Simulation summary

- ScMg₂Se₃F (P6̄m2), +1.5% biaxial strain in the (0001) plane: DFT (PBE) calculated Eg (direct) 1.580 eV
- KAuO₂ (potassium aurate) (Cmcm), on the lattice of KCuO2: PBE+D3(BJ) calculated Eg (direct) 2.269 eV
- LiFe₆Ge₄ (R3̄m): DFT (PBEsol) net spin moment 0.85 μB per atom
- CdZnSSe (Pmm2), at 1 GPa: HSE06@PBE calculated energy gap 1.98 eV; vs experiment: Cd0.5Zn0.5S0.5Se0.5 (wurtzite, P63mc): band gap = 2.43 eV (film, 300 K, optical transmission)
- LiBaGaF6 (P312): PET-MAD-S 1.6 (machine-learned potential) C44 32.78 GPa
- MnB₁₂C₂ (Imma): DFT (PBE) lattice constant a 5.614 angstrom, length of lattice vector b 9.805 angstrom, lattice parameter c 7.924 angstrom
- wurtzite aluminum antimonide, -0.5% biaxial strain in the (11-20) plane: DFT (PBEsol) (remark: doubtful) ε∞ (isotropic average) 11.66; vs experiment: unstrained AlSb (F-43m): electronic permittivity = 10.2 (optical dielectric constant)
- InSbTe₃, two-dimensional structure, +1.6% biaxial strain in its plane: DFT (PBEsol) (remark: doubtful) CBM depth below vacuum 4.98 eV
- ZrSnGe₄Si₂O₁₆ (Cm), -1.6% uniaxial strain along [001]: r2SCAN meta-GGA orientationally averaged effective hole mass (harmonic average) 1.476 m0, strain energy per atom 2.697 meV per atom, axial stress under uniaxial loading (tensile positive) -5.120 GPa
- K₈Te₃Se (Pm3̄m): DFT (PBE) atomic volume 44.6 Å³/atom
- ZnIn₂O₄ (zinc indate) (Pnma), at 4.5 GPa: DFT (PBEsol) lattice constant a 10.41 angstrom, length of lattice vector b 3.246 angstrom, lattice parameter c 10.26 angstrom, ρ_calc 6.880 g cm⁻³, average distance from each atom to its closest neighbor 1.989 angstrom, min. O–1NN distance 1.856 angstrom
- Ta₂Nb₂VN₅ (Imm2), at 4 GPa: DFT-LDA calculated energy gap 0.00 eV